BaAuRuO5 in Cmcm, #63 was studied in r2SCAN, where its volume equals 14 Å³/atom. V3S4 in P6_3/m, #176 was studied in r2SCAN, where its volume equals 18 Å³/atom. In experiments on it, the volume is 16.99 Å³/atom (295 K, diffraction). Within r2SCAN, Al2Ti2O7 in C2/m is found to have a volume of 10 Å³/atom. Sr2LuTaO6 in P21/c was studied in PBE, where its volume equals 14 Å³/atom. Within r2SCAN, Ca4FeO5 in R-3m, #166 is found to have a volume of 13 Å³/atom. Y5Au2Sb in I4/mcm, #140 was studied in PBE, where its volume equals 27 Å³/atom. AgIO4 in I-42m, #121 was studied in r2SCAN+rVV10, where its volume equals 15 Å³/atom. In experiments on AgIO4 (I41/a), the volume is 14.51 Å³/atom (diffraction). YNiAl in P-62m, #189 was studied in r2SCAN, where its volume equals 18 Å³/atom. ScBr3 in R-3 was studied in r2SCAN+rVV10, where its volume equals 30 Å³/atom. Lu4Rh7As6 in Im-3m, #229 was studied in r2SCAN, where its volume equals 17 Å³/atom. Within r2SCAN+U, CoGe(BO3)2 in R-3 is found to have a volume of 9 Å³/atom. LaYI3 in C2/m, #12 was studied in r2SCAN+rVV10, where its volume equals 39 Å³/atom. TmMgZn in P-62m was studied in PBE, where its volume equals 22 Å³/atom. ordered ZrSe2.5S0.5 in P-1, #2 was studied in r2SCAN+rVV10, where its volume equals 23 Å³/atom. Hf5Ni4Rh2As6 in Cm was studied in r2SCAN, where its volume equals 18 Å³/atom. KCrF3 in Pnma was studied in r2SCAN+rVV10, where its volume equals 14 Å³/atom. Experiment gives KCrF3 (I4/mcm) a volume of 14.69 Å³/atom (diffraction). CsPdAgAs2 in P2_1/m, #11 was studied in r2SCAN, where its volume equals 31 Å³/atom. Within r2SCAN+rVV10, Ti5Sn2S12 in C2/m, #12 is found to have a volume of 22 Å³/atom. Within PBE, Pd3Sn7Sb2 in P-3m1, #164 is found to have a volume of 26 Å³/atom. KCuP in P6_3/mmc, #194 was studied in r2SCAN+rVV10, where its volume equals 22 Å³/atom. Within r2SCAN, LiGdPdPb6 in R3m is found to have a volume of 29 Å³/atom. LiSrGaH6 in F-43m was studied in r2SCAN, where its volume equals 11 Å³/atom. ScAlSe3 in R3m, #160 was studied in r2SCAN+rVV10, where its volume equals 24 Å³/atom. RbPrO2 in Cmcm, #63 was studied in r2SCAN, where its volume equals 20 Å³/atom. Within r2SCAN+D4, Bi4Al3I13 in Cm, #8 is found to have a volume of 44 Å³/atom. CsCr2F6 in F222 was studied in r2SCAN+U, where its volume equals 18 Å³/atom. LiMgN in P3m1, #156 was studied in r2SCAN, where its volume equals 10 Å³/atom. Within r2SCAN, BaLaMn2O6 in P4/mmm is found to have a volume of 12 Å³/atom. Within PBEsol, CaPbLu2O5 in Cmcm, #63 is found to have a volume of 14 Å³/atom. Within r2SCAN, TiVRe2 in Fm-3m, #225 is found to have a volume of 14 Å³/atom. CsZnSb in P-6m2 was studied in r2SCAN+rVV10, where its volume equals 36 Å³/atom. GdPd3 in Pm-3m, #221 was studied in PBE, where its volume equals 18 Å³/atom. Measurements on it find a volume of 16.98 Å³/atom (diffraction).